Simulation summary

Compound	Space group	System	Functional	Remark	Result	measured
MgZn3S3Se	P3m1	constrained to the CdZn3S3Se lattice	DFT-LDA	-	calculated minimum direct band gap 1.432 eV	-
BaMgO2	P4/nmm	at 12 GPa	DFT (PBEsol)	-	calculated minimum direct band gap 2.883 eV	-
YZnAsO	R-3m	-	r2SCAN meta-GGA	-	calculated minimum direct band gap 1.194 eV	YZnAsO (P4/nmm): band gap 1.9 eV (optical)
potassium sodium lithium antimonide (KNaLiSb)	R3m	constrained to the KNaLiAs lattice	r2SCAN meta-GGA	-	calculated minimum direct band gap 0.401 eV	-
sodium lead tin chloride (Na2PbSnCl6)	R3	-3% uniaxial deformation along [0001], cell otherwise fixed	HSE06 hybrid DFT	-	calculated minimum direct band gap 4.444 eV	-
rutile SnO2	P42/mnm	-	DFT-LDA	-	calculated minimum direct band gap 0.918 eV	band gap 3.5 eV (rutile)
indium oxide (InO)	I4/mmm	at 2 GPa	HSE06 hybrid DFT	-	calculated minimum direct band gap 1.787 eV	-
Cd3Hg2S4Te	Imm2	-	r2SCAN meta-GGA	-	calculated minimum direct band gap 0.271 eV	-
CO2	P42/mnm	at 4 GPa	DFT-LDA	-	calculated minimum direct band gap 6.981 eV	-
TiSiC2	P-4m2	+2% uniaxial strain along [001], other dimensions held	HSE12s	-	calculated minimum direct band gap 0.959 eV	-
KSr2SbO	P4/mmm	-	ωB97X	-	calculated minimum direct band gap 5.156 eV	-
Al2STe2	I41md	-	DD-PBE0	-	calculated minimum direct band gap 2.889 eV	-
InAl3P2As2	R3m	-	DFT (PBEsol)	-	calculated minimum direct band gap 1.598 eV	-
Si4C3Ge	I-42m	+1% uniaxial deformation along [110], cell otherwise fixed	mBJ	-	calculated minimum direct band gap 0.771 eV	-
BSi2As	I-42d	at 3 GPa	r2SCAN+D4	-	calculated minimum direct band gap 0.205 eV	-
MgZnTe2	Pmc21	-	HSE06 hybrid DFT	-	calculated minimum direct band gap 2.520 eV	-
orthorhombic black P	-	-	r2SCAN+D4	doubtful: the gap is so narrow that the bands may be crossed or inverted	calculated minimum direct band gap 0.018 eV	band gap 0.3 eV (black phosphorus, bulk)
SrCa2NSb	P4/mmm	-	DFT (PBEsol)	-	calculated minimum direct band gap 0.162 eV	-
monoclinic InSe	C2/m	-	TASK	-	calculated minimum direct band gap 2.116 eV	InSe (layered): smallest direct gap 1.42 eV (optical)
AlInGa2As3Sb	Amm2	biaxially strained by +4.5% in the (001) plane, cell otherwise fixed	HISS+SOC	-	calculated minimum direct band gap 0.266 eV; E_strain 46.59 meV per atom; average in-plane stress (tensile positive) 6.028 GPa	-
YCuOTe	P4/nmm	at 5 GPa	HSE06 hybrid DFT	-	calculated minimum direct band gap 2.805 eV	-
MgZnGeSe4	I-4	-	HSE06 hybrid DFT	-	calculated minimum direct band gap 2.886 eV	-
K2CdSnS4	C2	+1.6% uniaxial strain along [010], other dimensions held	DFT (PBEsol)	-	calculated minimum direct band gap 1.887 eV	-
wurtzite BP	P63mc	+1.5% biaxial strain in the (10-10) plane, other dimensions held	r2SCAN0	-	calculated minimum direct band gap 4.341 eV; E_strain 7.426 meV per atom; average in-plane stress (tensile positive) 7.031 GPa	BP (F-43m): smallest direct gap 4.25 eV (film, photo- and electroreflectance)
Ga3AlAs2Sb2	Pmm2	biaxially strained by +1.6% in the (100) plane, cell otherwise fixed	TPSSh	-	calculated minimum direct band gap 0.575 eV	-
Rb2SCl6	Fm-3m	uniaxial strain ∥ [111]: -0.5%	B1WC	-	calculated minimum direct band gap 3.250 eV	-
AuBSe2	I-42d	-	HSE06 hybrid DFT	-	calculated minimum direct band gap 1.584 eV	-
Al2BPAs2	P3m1	-1% biaxial strain parallel to (0001)	HSE06 hybrid DFT	-	calculated minimum direct band gap 1.194 eV	-
cesium strontium magnesium sulfide (Cs2SrMg2S4)	C2/m	-	DD-RSH-CAM	-	calculated minimum direct band gap 4.865 eV	-
pyrite-type SiN2	-	+2% uniaxial deformation along [111], cell otherwise fixed	r2SCAN+D3(BJ)	-	calculated minimum direct band gap 6.170 eV	-
Al4PAs2Sb	R3m	at 1.5 GPa	HSE06 hybrid DFT	-	calculated minimum direct band gap 1.438 eV	-
SiO2	C2	uniaxial strain ∥ [100]: -0.75%	PBE0	-	calculated minimum direct band gap 8.343 eV	unstrained SiO2 (P42/mnm): optical gap 8.75 eV (single crystal, 290 K, optical absorption threshold)